First-principles data

Compound, Symmetry, System, Method, Calculated band gap [eV], lab value
Ag2Mg2P4Sr3, "P-3m1, #164", -1% biaxial strain in the (10-10) plane, hybrid DFT (HSE06), 0.8, -
GaLaPt2Ti, "I-4m2, #119", -, HISS, 0.0, -
TaMo3Au2, Amm2, -, MS-PBEl, 0.0, -
K2NaP, "Fm-3m, #225", -, hybrid DFT (HSE06), 0.8, -
AlGa3P2Sb2, "Cmm2, #35", +3% uniaxial strain along [001], hybrid DFT (HSE06), 0.8, -
NbW, Cmme, -, OFR2, 0.0, -
CuGaSe2, P3m1, -, HSEsol, 0.0, "CuGaSe2 (chalcopyrite, I-42d): band gap 1.68 eV"
ZrTiNbN3, Imm2, -, DFT (r2SCAN), 0.0, -
Ba2In2O5 (barium indium oxide), "P21/c, #14", on the lattice of Ba2Bi2O5, DSH, 3.6, "Ba2In2O5 (Ima2): optical gap 2.94 eV (at an unstated temperature, by diffuse reflectance spectroscopy, on a polycrystal)"
wurtzite germanium carbide, "P63mc, #186", -, LMBJ, 3.2, -
YAlWSe6, P312, -, DFT (PBEsol), 0.0, -
Ir2Mg3Rh, "P4/mmm, #123", -, hybrid DFT (HSE06), 0.0, -
O6P2Pd, "Pmna, #53", -, N12, 1.8, -
S2SeSn2Te, "P3m1, #156", -1% uniaxial strain along [1-100], r²SCAN+D3(BJ), 0.0, -
S4Sr2Th, "Cmmm, #65", -, hybrid DFT (HSE06), 3.5, -
Ag2CsRbTe2, "P-3m1, #164", -, DD-r²SCANH, 1.3, -